Computed values

formula; space group; system; theory; remark; result; measured
rhombohedral GeMgO6SiZn; R3; +0.5% uniaxial strain parallel to [0001]; GGA-PBE; -; volume per atom 10 Å^3/atom; -
tetragonal NbO6RuSr2; I4/m; -; DFT-LDA; -; "mean density of states in a window of roughly ±0.2 eV centred on EF 0.406 states/eV per atom; spin polarization near the Fermi level -48.94 %; maximum atom-resolved spin moment 0.468 μ_B"; -
orthorhombic O2Si; Ima2; +1% uniaxial strain parallel to [100]; non-SCC DFTB (tight binding); -; volume per atom 17 Å^3/atom; unstrained O2Si (P3221): volume 12.55 Å³/atom (diffraction)
cubic Rb2Te; Fm-3m; at the lattice parameters of Rb2Se; r2SCAN meta-GGA; -; lowest Γ-point phonon frequency excluding acoustic modes (imaginary reported as negative) 90.57 cm^-1; -
orthorhombic Si4Ti3Zr; Cmc21; -; PET-OMat-S (machine-learned potential); without LO-TO splitting; highest-frequency Γ mode without LO–TO splitting 455 cm^-1; -
rutile SnO2; P42/mnm; -; MACE-MPA-0 (machine-learned potential); -; total energy with respect to the P3221 structure -341.0 meV per atom; -
tetragonal Ba2O6SnTi; P4/mmm; -1.5% (110) biaxial strain; GGA-PBEsol; -; out-of-plane strain normal to (110) 1.055 %; -
alpha-GeTe; -; +3% biaxial strain in (0001), no Poisson relaxation; MACE-MPA-0 (machine-learned potential); -; lowest Γ-point phonon frequency excluding acoustic modes (imaginary reported as negative) 101.1 cm^-1; -
Fe2PtNi; Pmmm; +3% biaxial strain in the (001) plane; DFT-LDA; -; net magnetization 1.6 μ_B/atom; -
cinnabar-type CdTe; P3121; +1.5% biaxial strain in the (10-10) plane; CHGNet 0.3.0 (machine-learned potential); -; "energy relative to the unstrained structure 1.486 meV per atom; mean in-plane stress σ∥ (positive = tensile) 0.501 GPa"; -
monoclinic AsGaInSb; Cm; -; revPBE+D3(BJ); -; volume per atom 28 Å^3/atom; -
cubic MnO4Pd3; Pm-3n; -; PBE+U; -; volume per atom 12 Å^3/atom; -
rhombohedral Cd2SSe; R-3m; -; DFT-LDA; -; volume per atom 20 Å^3/atom; -
trigonal CaCd3S6Zn2; P3m1; -; GGA-PBEsol; -; computed band gap Eg 1.4 eV; -
wurtzite BN; -; +1% (0001) biaxial strain; PBE+D3(BJ); -; "energy relative to the unstrained structure 3.830 meV per atom; mean in-plane stress σ∥ (positive = tensile) 10.19 GPa"; -
PtSe8Sn2Zr; -; two-dimensional crystal; PBE0@PBE; -; EA 5.0 eV; -